When IrCo [Pm, monoclinic] is calculated with PBE, the cell parameter a is 4.571 Å, the lattice constant b is 2.667 Å, the c-axis lattice parameter is 6.365 Å, the calculated density is 16.13 g/cm3, the mean nearest-neighbour (NN) spacing is 2.550 Å and the conventional-cell β is 90.33 °.
We ran rev-vdW-DF2 on PbGePBr [Pmn21, orthorhombic] (+1% biaxial strain in the (010) plane) and found that its cell parameter a is 3.909 Å, its lattice constant b is 11.38 Å, its c-axis lattice parameter is 4.665 Å, its calculated density is 6.255 g/cm3, its mean nearest-neighbour (NN) spacing is 2.656 Å and its smallest first-neighbour distance of phosphorus is 2.392 Å.
When RbNa2MnF5 [P4/mbm, tetragonal] is calculated with PBE+U, the cell parameter a is 6.848 Å and the c-axis lattice parameter is 6.217 Å.
We ran PBE+U on K2VSi2O7 [C2/c] and found that its cell parameter a is 9.529 Å, its lattice constant b is 5.338 Å, its c-axis lattice parameter is 12.73 Å and its conventional-cell β is 105.4 °.
When Sr2ScNbO6 [I4/m, tetragonal] is calculated with PBE, the cell parameter a is 5.712 Å, the c-axis lattice parameter is 8.215 Å, the calculated density is 5.070 g/cm3 and the mean nearest-neighbour (NN) spacing is 2.136 Å.
We ran rVV10 on SnGeS2Se2 [P3m1] and found that its cell parameter a is 3.722 Å, its c-axis lattice parameter is 11.83 Å, its calculated density is 4.838 g/cm3 and its mean nearest-neighbour (NN) spacing is 2.617 Å.
When a sheet of WTe2 (+1% uniaxial strain in its plane, at right angles to a shortest lattice vector) is calculated with PBE, the cell parameter a is 3.478 Å, the lattice constant b is 6.375 Å, the mean nearest-neighbour (NN) spacing is 2.755 Å, the distance between the outermost atomic planes is 4.171 Å, the smallest first-neighbour distance of tellurium is 2.714 Å and the maximum distance from Te to its first-shell neighbors is 2.853 Å.
We ran LDA on Sc2AlN3 [C2/m, monoclinic] and found that its cell parameter a is 10.13 Å, its lattice constant b is 3.059 Å, its c-axis lattice parameter is 8.625 Å, its calculated density is 4.368 g/cm3, its mean nearest-neighbour (NN) spacing is 2.104 Å and its conventional-cell β is 115.3 °.
When Li2TiF6 (lithium hexafluorotitanate) [P42/mnm, tetragonal] (-1.5% biaxial strain in the (001) plane) is calculated with PBEsol, the cell parameter a is 4.572 Å, the c-axis lattice parameter is 8.995 Å, the calculated density is 3.104 g/cm3, the mean nearest-neighbour (NN) spacing is 1.893 Å, the smallest first-neighbour distance of titanium is 1.870 Å and the maximum distance from Ti to its first-shell neighbors is 1.872 Å. Measurements on unstrained Li2TiF6 (P42/mnm) find a = 4.63, c = 8.935 Å (diffraction).
When CsRbCu2Hf2N4 [I-42m, tetragonal] (+1.5% biaxial strain in the (001) plane) is calculated with PBE, the cell parameter a is 5.434 Å, the c-axis lattice parameter is 13.47 Å, the calculated density is 6.334 g/cm3, the mean nearest-neighbour (NN) spacing is 2.303 Å, the smallest first-neighbour distance of copper is 2.094 Å and the maximum distance from Cu to its first-shell neighbors is 2.187 Å.
When TaWMo2Se8 [Pmm2, orthorhombic] (+1.2% biaxial strain in the (010) plane) is calculated with PBE+D3(BJ), the cell parameter a is 3.357 Å, the lattice constant b is 12.57 Å, the c-axis lattice parameter is 5.822 Å, the calculated density is 8.029 g/cm3, the mean nearest-neighbour (NN) spacing is 2.549 Å and the smallest first-neighbour distance of tungsten is 2.543 Å.
We ran PBEsol on 4H-zinc sulfide (-2.25% biaxial strain in the (0001) plane) and found that its cell parameter a is 3.701 Å, its c-axis lattice parameter is 12.58 Å, its calculated density is 4.337 g/cm3, its mean nearest-neighbour (NN) spacing is 2.294 Å, its smallest first-neighbour distance of zinc is 2.294 Å and its maximum distance from Zn to its first-shell neighbors is 2.313 Å. Experimentally, unstrained ZnS (4H, P63mc) has a = 3.82, c = 12.48 Å. Experimentally, unstrained ZnS (wurtzite, P63mc) has a density of 4.088 g/cm³.
We ran r2SCAN on CuCdAlO3 [P3m1, trigonal] (at 8 GPa) and found that its cell parameter a is 2.907 Å, its c-axis lattice parameter is 8.283 Å, its calculated density is 6.875 g/cm3, its mean nearest-neighbour (NN) spacing is 2.028 Å and its average of the 6 shortest interatomic distances from the Al site is 1.933 Å.
When Ag4CuAl5 [P-6m2, hexagonal] (at 3 GPa) is calculated with PBEsol, the cell parameter a is 2.875 Å, the c-axis lattice parameter is 21.37 Å, the calculated density is 6.840 g/cm3, the mean nearest-neighbour (NN) spacing is 2.685 Å, the smallest first-neighbour distance of copper is 2.536 Å and the maximum distance from Cu to its first-shell neighbors is 2.536 Å.
We ran PBE+D3(BJ) on SnZnO2 [P4mm, tetragonal] and found that its cell parameter a is 3.888 Å, its c-axis lattice parameter is 4.440 Å, its calculated density is 5.346 g/cm3 and its mean nearest-neighbour (NN) spacing is 2.075 Å.
We ran PBEsol on AlGa2P3 [Imm2, orthorhombic] (at 8 GPa) and found that its cell parameter a is 3.753 Å, its lattice constant b is 11.26 Å, its c-axis lattice parameter is 5.307 Å, its calculated density is 3.841 g/cm3, its mean nearest-neighbour (NN) spacing is 2.296 Å and its average of the 4 shortest interatomic distances from the Al site is 2.304 Å.
When CdHgSSe [P3m1, trigonal] (+1.5% uniaxial strain along [11-20]) is calculated with PBE, the cell parameter a is 4.305 Å, the c-axis lattice parameter is 7.033 Å, the calculated density is 6.169 g/cm3, the mean nearest-neighbour (NN) spacing is 2.622 Å, the smallest first-neighbour distance of selenium is 2.684 Å and the maximum distance from Se to its first-shell neighbors is 2.704 Å.
We ran PBEsol on chalcopyrite silver indium selenide (at 3 GPa) and found that its cell parameter a is 5.970 Å, its c-axis lattice parameter is 11.66 Å, its calculated density is 6.086 g/cm3, its mean nearest-neighbour (NN) spacing is 2.562 Å, its smallest first-neighbour distance of silver is 2.559 Å and its maximum distance from Ag to its first-shell neighbors is 2.559 Å. Experiment gives AgInSe2 (chalcopyrite, I-42d) at ambient pressure a = 6.102, c = 11.69 Å (298 K) and a density of 5.81 g/cm³ (X-ray).
When SnGe4SeTe4 [Cm, monoclinic] (-1% biaxial strain in the (100) plane) is calculated with r²SCAN+rVV10, the cell parameter a is 7.290 Å, the lattice constant b is 4.136 Å, the c-axis lattice parameter is 18.07 Å, the calculated density is 6.133 g/cm3, the mean nearest-neighbour (NN) spacing is 2.803 Å and the smallest first-neighbour distance of germanium is 2.803 Å.
When YB2C2 [P4/mbm] is calculated with PBE, the cell parameter a is 5.349 Å, the c-axis lattice parameter is 3.581 Å, the calculated density is 4.362 g/cm3 and the mean nearest-neighbour (NN) spacing is 1.756 Å. Measurements on it find a = 5.351, c = 3.561 Å (powder X-ray diffraction).
When Cd8S3Te5 [P3m1, trigonal] (+2% uniaxial strain along [0001]) is calculated with PBEsol, the cell parameter a is 4.387 Å, the c-axis lattice parameter is 29.50 Å, the calculated density is 5.516 g/cm3, the mean nearest-neighbour (NN) spacing is 2.658 Å, the smallest first-neighbour distance of tellurium is 2.774 Å and the maximum distance from Te to its first-shell neighbors is 2.845 Å.
We ran PBEsol on LiInO2 (lithium indium oxide) [I41/amd, tetragonal] (-3.6% biaxial strain in the (001) plane) and found that its cell parameter a is 4.183 Å, its c-axis lattice parameter is 10.03 Å, its calculated density is 5.819 g/cm3, its mean nearest-neighbour (NN) spacing is 2.110 Å, its smallest first-neighbour distance of oxygen is 2.110 Å and its maximum distance from O to its first-shell neighbors is 2.231 Å. As measured, unstrained LiInO2 (tetragonal, α-LiFeO2 type, I41/amd) has a = 4.316, c = 9.347 Å (X-ray diffraction).
When ScLuAl2O6 [Pmma, orthorhombic] is calculated with PBE, the cell parameter a is 7.493 Å, the lattice constant b is 5.187 Å, the c-axis lattice parameter is 5.118 Å, the calculated density is 6.175 g/cm3, the mean nearest-neighbour (NN) spacing is 1.942 Å and the smallest first-neighbour distance of oxygen is 1.877 Å.
When fluorite-type CoSi2 [Fm-3m] is calculated with PBEsol, the cell parameter a is 5.313 Å, the calculated density is 5.099 g/cm3 and the mean nearest-neighbour (NN) spacing is 2.300 Å. Experiment gives it a = 5.35 Å (C1) and a density of 4.9 g/cm³ (300 K).